monoclinic H₆TeO₆; r2SCAN+rVV10; volume: 9 Å³/atom
cubic HfTcPtAl (space group F-43m); r2SCAN meta-GGA; volume: 16 Å³/atom
monoclinic Zr₆Co₂N (space group P2₁/c); r2SCAN meta-GGA; volume: 18 Å³/atom
NaCuInCl6 (space group C2); r2SCAN+rVV10; volume: 24 Å³/atom
rhombohedral Ti₂SnP (space group R3m); r2SCAN meta-GGA; volume: 18 Å³/atom
CoGeO3 (space group R-3); r2SCAN+U; volume: 10 Å³/atom; vs experimental value: CoGeO3 (C2/c): volume 11.11 Å³/atom (diffraction)
tetragonal Y₂MnPt₃Ga₄ (space group P-4m2); r2SCAN meta-GGA; volume: 18 Å³/atom
orthorhombic La₂Zn₅Ge₃ (space group Ibam); r2SCAN meta-GGA; volume: 19 Å³/atom
orthorhombic LiNiRhO₄ (space group Imma); r2SCAN+U; volume: 10 Å³/atom
monoclinic MnP₂S₆ (space group C2/c); r2SCAN meta-GGA; volume: 23 Å³/atom
Ta2Fe6B (space group I4/mmm); r2SCAN meta-GGA; volume: 12 Å³/atom
cubic cesium hexafluorocobaltate(IV) (space group Fm-3m); r2SCAN+U; volume: 20 Å³/atom; vs experimental value: volume 19.68 Å³/atom (diffraction)